Ti₆BP₂ [No. 189], neutral hydrogen interstitial defect (Hᵢ), 27-atom cell
functional: r2SCAN+D3(BJ)-ATM
density of states within about 0.4 eV of the Fermi level: 0.415 states/eV per atom

Rb₂NaRuF₆(110) [No. 225], 6.0 Å film
functional: r2SCAN+D3(BJ)
largest spin moment on one atom: 0.688 μB

Ni₂Ge [No. 189], neutral germanium-on-nickel antisite (Ge_Ni) (13-fold site), 27-atom cell, Ge-rich
functional: HSE06
remark: doubtful: it includes the strain energy of another functional's geometry
defect formation energy: 0.69 eV

Ca₅Mg₄Y(101) [No. 123], 7.6 Å film
functional: r²SCAN
density of states within about 0.2 eV of the Fermi level: 1.162 states/eV per atom

Fe₄Pd₃Ni(010) [No. 12], 6.8 Å film
functional: PBEsol
work function: 4.42 eV

Hf5S8Se2 [C2/m], sheet, 1 layer
functional: rVV10
cleavage energy: 0.37 J/m²

ordered In₀.₅Al₀.₅As(11-20) [No. 156], 4.1 Å film
functional: GLLB-SC
calculated smallest direct gap: 3.500 eV

MgBi₂Te₄, lead dopant on a bismuth site (Pb_Bi) in a sheet, 1 in 8
functional: HSE06
remark: doubtful: it includes the strain energy of another functional's geometry
substitution energy: 0.40 eV

bridgmanite (MgSiO₃), platinum dopant on a magnesium site (Pt_Mg), 1 in 8
functional: WC
remark: doubtful: it includes the strain energy of another functional's geometry
substitution energy: 9.06 eV

Cd₂BiSbO₆ [No. 146]
functional: LDA
hole mass (harmonic mean over directions): 2.093 m_e
shear modulus (Hill average): 39.25 GPa
Young's modulus (Hill average): 106.5 GPa
elastic constant C11: 227.9 GPa
elastic constant C12: 137.8 GPa
elastic constant C13: 82.71 GPa

Cd₂Zn₃TeSSe₃ [No. 6]
functional: PBEsol
calculated band gap: 0.39 eV

Ru7Co [P-6m2]
functional: PBEsol
transverse speed of sound in a polycrystal: 4.015 km/s
elastic Debye temperature: 564.4 K

Mn₄CuS₈(001) [No. 216], 4.6 Å film
functional: WC
remark: not the ground state
density of states within about 0.2 eV of the Fermi level: 0.311 states/eV per atom
spin polarisation near the Fermi level: 69.98 %
largest spin moment on one atom: 3.390 μB

BaAg₂Bi₂(100) [No. 129], 7.4 Å film
functional: HSE06
calculated band gap: 0.00 eV

CoPtNi₃(11-20) [No. 160], 3.9 Å film
functional: LDA
density of states within about 0.2 eV of the Fermi level: 1.687 states/eV per atom
spin polarisation near the Fermi level: -74.11 %
largest spin moment on one atom: 1.946 μB

LaCO [C2/m], N substituting for C, 1 in 8
functional: PBEsol
remark: doubtful: the moment doesn't fit the electron count, so bands are partly filled on this k-mesh
calculated widest gap near the Fermi level: 2.253 eV
calculated gap between filled and empty levels: 0.000 eV

V₃Mo₂Cr₄(10-10) [No. 164], 3.6 Å film
functional: HSE06
remark: doubtful: it includes the strain energy of another functional's geometry
surface energy: 3.32 J/m²

Rh₅AuIn₄ [No. 123], neutral vacancy on the gold sublattice (V_Au), 40-atom cell
functional: PBEsol
density of states within about 0.4 eV of the Fermi level: 0.584 states/eV per atom

NiSn₂(010) [No. 62], 6.0 Å film
functional: HISS
calculated band gap: 0.00 eV

FrLiHgSe2 [I-4m2]
functional: r²SCAN
mean electron mass: 0.15 electron masses

CsRbTlBi [No. 44]
functional: r2SCAN+SOC
calculated band gap: 0.00 eV

AgAu5Cu10 [Immm]
functional: GAM
calculated band gap: 0.00 eV

Ni4Cu3Zn [I4/mmm], (100) surface, 5.9 Å film
functional: r²SCAN
surface energy: 2.01 J/m²

Y₄Hf₂ZrO₁₂ [No. 1]
functional: r²SCAN
remark: doubtful
hole mass (harmonic mean over directions): 2.020 m_e

FeCoAl2 [P4/mmm], neutral Fe vacancy, under +2.25% of biaxial strain in the (001) plane, 32-atom cell
functional: PBEsol+DMFT
largest lasting moment of a d shell in the paramagnet: 1.343 μB
largest instantaneous moment of a d shell: 1.972 μB

LaFAt₂ [No. 160], free-standing 2D crystal, 3 layers
functional: HSE06+D3
calculated band gap: 3.11 eV

Sc₄AsSe₄(001) [No. 87], 5.4 Å film
functional: PBEsol
work function: 3.78 eV

Nb₅Ru [No. 65]
functional: r²SCAN
volume: 17.1 Å³ per atom

MgY₂Sc(110) [No. 123], 7.4 Å film
functional: optPBE-vdW
work function: 3.35 eV

mitrofanovite Pt₃Te₄, yttrium dopant on a platinum site (Y_Pt) (next to 6 Te), 1 in 21
functional: r²SCAN
density of states within about 0.4 eV of the Fermi level: 0.370 states/eV per atom

TiO2-II [Pbcn]
functional: evGW0@r2SCAN
calculated band gap: 4.44 eV
experimental value: TiO2 (Pbcn): band gap = 3.18 eV (powder, nanostructure, valence-loss EELS and UV-VIS diffuse reflectance)

Zn6S5Se [C222], neutral Se interstitial, 24-atom cell, from the pure elements
functional: HSE06
defect formation energy: 2.80 eV